Task: estimate the PBE+D3 result for ordered Zn0.75Cd0.25P2 (#21).
Answer: directionally averaged hole effective mass (harmonic mean) 0.254 mₑ and mixing energy relative to CdP2 and ZnP2 in the I4122 structure 5.222 meV/atom

Q: What does DFT-PBEsol give for Al on the Ge site in phenacite-type Ge3N4 (sublattice concentration 1/12)?
A: The calculated largest spacing between adjacent energy levels near the Fermi level is 2.012 eV and the calculated HOMO-LUMO gap is 0.000 eV.

Q: What does DFT-PBEsol give for ReMoSbS2 (#6)?
A: The electronic DOS in a window of about ±0.4 eV centered on the Fermi energy is 0.345 states/eV per atom and the mixing energy relative to Mo2SbS2 and Re2SbS2 in the P21/m structure is -22.01 meV/atom.

Task: estimate the DFT-PBE result for a CoAg(11-20) slab (#166) (d_slab = 6.8 Å).
Answer: electronic DOS in a window of about ±0.2 eV centered on the Fermi energy 1.077 states/eV per atom, spin polarization near the Fermi level -68.99 % and largest atomic spin magnetic moment 1.873 Bohr magnetons

Task: estimate the DFT-PBE result for an Y2ClF(11-20) slab (#160) (d_slab = 5.5 Å).
Answer: E_vac − E_CBM 2.7 eV

Task: estimate the DFT-PBEsol result for a CsTlClI(110) slab (#99) (d_slab = 14.1 Å).
Answer: ionization energy 5.0 eV

Task: estimate the DFT (r2SCAN) result for an alpha-quartz BeF2(0001) slab (d_slab = 7.0 Å).
Answer: surface energy γ 1.0 J/m2

Task: estimate the DFT-PBE result for Cs3Sn2PbBr9 (#164).
Answer: average electron effective mass 0.18 mₑ

Task: estimate the rev-vdW-DF2 result for Pb on the Ge site in ThNi2Ge2 (#139) (biaxially strained by +0.75% in the ordered crystal's own (001) plane, 1 out of 10) (remark: doubtful: it includes the strain energy of another functional's geometry).
Answer: substitutional energy 1.6 eV

Q: What does DFT-PBEsol give for a neutral Zn-on-Mg antisite in Mg2HgZnO4 (P4/mmm) (32-atom cell, from the pure elements)?
A: The defect formation energy is 2.8 eV.

Q: What does PBE0 give for Sn4Ge8Se3STe8 (#156) (remark: doubtful: it includes the strain energy of another functional's geometry)?
A: The mixing energy relative to SnGe2SeTe2 and SnGe2STe2 in the P3m1 structure is 0.350 meV/atom.

Q: What does vdW-DF-cx give for a sheet of C (#166) (2L)?
A: The energy of cleavage is 0.9 J/m2.

Task: estimate the PBE0@PBE result for an In3Al2GaN6(010) slab (#8) (d_slab = 5.0 Å).
Answer: calculated E_g 2.3 eV

Q: What does DFT-PBEsol give for ordered In0.5Ga0.5N (#156) ((0001) biaxial strain ε_∥ = +1%, ordered-cell indexing)?
A: The calculated HOMO-LUMO gap is 0.309 eV.

Q: What does MACE-MPA-0+D3(BJ) (machine-learned potential) give for an ordered Ga0.5Al0.5N(11-20) slab (#156) (d_slab = 6.2 Å)?
A: The surface energy γ is 2.2 J/m2.

Task: estimate the HSE06@PBE result for an ordered InP0.5As0.5(110) slab (#122) (d_slab = 8.5 Å).
Answer: calculated E_g 1.6 eV

Q: What does RPBE give for a neutral Al vacancy (5-fold site) in AlBN2 (Cm) (under -0.5% of biaxial strain in the (001) plane (on the ordered crystal's own axes), 32-atom cell)?
A: The total spin magnetic moment of the cell is 1 Bohr magnetons and the largest atomic spin magnetic moment is 0.650 Bohr magnetons.

Task: estimate the hybrid DFT (HSE06) result for a cubic Ag2O(111) slab (#224) (d_slab = 5.4 Å).
Answer: calculated E_g 1.6 eV
Experiment gives bulk Ag2O (Pn-3m) a band gap of 1.46 eV.

Task: estimate the DFT-PBEsol result for Mn substituting for Cu in B2 CuPd (Pm-3m) (1 in 16).
Answer: substitutional energy -0.5 eV

Q: What does DFT-PBE give for As on the Te site in cinnabar HgTe (sublattice concentration 1/12)?
A: The substitutional energy is 0.9 eV.

Q: What does DFT (r2SCAN) give for Cu on the Zn site (site 5 of 5) in MgZn5O6 (#8) (sublattice concentration 1/15)?
A: The total spin magnetic moment of the cell is 1 Bohr magnetons and the largest atomic spin magnetic moment is 0.660 Bohr magnetons.

Task: estimate the DFT-PBEsol result for a sheet of BC15 (middle pair) (remark: doubtful).
Answer: work function Φ 5.2 eV

Task: estimate the PET-OMat-S (machine-learned potential) result for WVO4 (#65) (remark: doubtful: it relaxed to a cell whose proportions differ from the given one's by over 8%; without LO-TO splitting).
Answer: maximum zone-center phonon frequency (no LO-TO splitting) 824 cm⁻¹

Q: What does DFT-PBE give for YScN2 (#123) (remark: doubtful: the gap is so narrow that the bands may be crossed or inverted)?
A: The calculated minimum vertical band gap is 0.074 eV.

Task: estimate the DFT (LDA) result for an InBAlAs3(100) slab (#44) (d_slab = 7.6 Å).
Answer: calculated E_g 0.0 eV

Q: What does PBE+D3(BJ) give for a sheet of PdTa2S3Se3 (Cm) (2 layers)?
A: The ⟨d_NN⟩ is 2.445 Å, the thickness between the outermost atoms is 9.456 Å and the mean spacing of neighbouring layers is 5.908 Å.

Q: What does DFT-PBEsol give for a neutral missing Ge atom (site 1 of 3) in ordered Sn0.4Ge0.6Se0.6Te0.4 (#8) (calculated in a cell of 30 atoms)?
A: The mean outward relaxation of the nearest neighbours around the defect is 0.023 Å and the displacement d_max of the most displaced host atom is 0.245 Å.

Q: What does DFT-PBEsol give for a neutral Hf vacancy (site 2 of 2) in Hf3ZrO8 (I-42m) (24-atom cell)?
A: The mean outward relaxation of the nearest neighbours around the defect is 0.134 Å and the displacement d_max of the most displaced host atom is 0.174 Å.

Q: What does GFN1-xTB (tight binding) give for NbWSe4 (P-3m1) (remark: doubtful: it relaxed to a cell whose proportions differ from the given one's by over 8%)?
A: The electronic DOS in a window of about ±0.4 eV centered on the Fermi energy is 0.583 states/eV per atom.

Task: estimate the DFT-PBE result for a neutral missing Al atom (site 1 of 4) in ordered In0.5Al0.5As0.25Sb0.75 (#6) (calculated in a cell of 32 atoms).
Answer: calculated HOMO-LUMO gap 0.000 eV

Q: What does HSE06@PBE give for the (010) surface of TlTaS3 (Pnma) (5.2 Å film)?
A: The calculated E_g is 2.3 eV.
When bulk TlTaS3 (chain structure of edge-sharing double octahedra, Pnma) is measured, the band gap is 0.78 eV (powder, optical measurement).

Task: estimate the DFT-PBE result for Ge on the In site in α′-Ag3In (sublattice concentration 1/8) (remark: doubtful).
Answer: electronic DOS in a window of about ±0.4 eV centered on the Fermi energy 0.342 states/eV per atom